First-principles data

r²SCAN predicts that B2 MnNi (space group Pm-3m) has a volume per atom of 12.4 Å^3/atom. When it is measured, the volume is 13.23 Å³/atom (diffraction).

rev-vdW-DF2 gives monoclinic tungsten chromium oxide (WCr₃O₁₂) (space group Pm) (biaxial ε_∥ = +1.2%, (001) plane) a volume per atom of 12.1 Å^3/atom.

B3LYP predicts that CsCl-type caesium auride (space group Pm3̄m) (at 4 GPa) has a theoretical direct gap E_g,dir of 1.818 eV.

HSE06@PBE gives MgAl2ZrO6 (space group R32) (at 4.5 GPa) a theoretical direct gap E_g,dir of 5.672 eV.

GFN1-xTB (tight binding) predicts that a nanosheet of molybdenum(IV) sulfide (uniaxially strained in-plane by +1.6%, normal to a shortest lattice vector) has a ΔE vs. the undeformed cell of 1.891 meV atom⁻¹ and a σ_2D (uniaxial, tensile positive) of 1.199 N/m.

GGA-PBEsol predicts that orthorhombic hafnium zirconium chromium nitride (HfZrCrN₃) (space group Imm2) (remark: doubtful) has a lattice parameter along the a axis of 3.036 Å, a cell parameter along the b axis of 3.536 Å, a length of lattice vector c of 11.90 Å, a ρ of 9.452 g/cm3 and an average distance from each atom to its closest neighbor of 1.981 Å.

r2SCAN+D3(BJ) predicts that BiGaPAs (space group P3m1) (on the lattice of InGaPAs) (remark: doubtful) has a density of states within about 0.2 eV of the Fermi energy of 0.265 states/eV per atom and a Fermi velocity averaged over the Fermi surface of 5.543 10⁵ m/s.

GGA-PBEsol predicts that orthorhombic chromium platinum boride (CrPt₂B₃) (space group Amm2) (fixed CrNi₂B₃ cell) has a theoretical band gap E_g of 0.00 eV.

GGA-PBE gives orthorhombic Mn₂Pt₃Ni₃ intermetallic (space group Pmmm) a magnetic moment per atom of 1.15 μB per atom.

GGA-PBE predicts that tetragonal TiNiCuGa intermetallic (space group P4mm) has a formation enthalpy of -0.27 eV per atom.

GGA-PBEsol predicts that tetragonal silicon dioxide (space group I4₁/amd) has a ρ of 3.844 g/cm3, an average distance from each atom to its closest neighbor of 1.766 Å, a lattice parameter along the a axis of 3.501 Å, a length of lattice vector c of 8.471 Å and an average distance from the Si site to its 6 nearest neighbors of 1.779 Å. Experiment gives SiO2 (amorphous, fused quartz fiber) a density of 2.2 g/cm³.

PBE+D3(BJ) gives rhombohedral indium bismuth telluride (InBi₃Te₃) (space group R3m) (biaxial ε_∥ = +1%, (0001) plane) a volume per atom of 32.4 Å^3/atom.

PET-OMat-S (machine-learned potential) gives Co2PtNiSi4 (space group Pm) a softest optical mode frequency at q = 0 (negative if unstable) of 114.8 1/cm.

DFT-LDA gives trigonal tellurium (space group P3₂21) (under uniaxial strain of -1.5% in the [11̄00] direction) a softest optical mode frequency at q = 0 (negative if unstable) of 77.53 1/cm.

r²SCAN gives rocksalt strontium sulphide (space group Fm3̄m) a volume per atom of 27.6 Å^3/atom. In the lab, it shows a volume of 27.26 Å³/atom (diffraction).

HSE06@PBE gives monoclinic cadmium indium aluminum oxide (Cd₂InAl₃O₈) (space group Cm) a theoretical direct gap E_g,dir of 2.787 eV.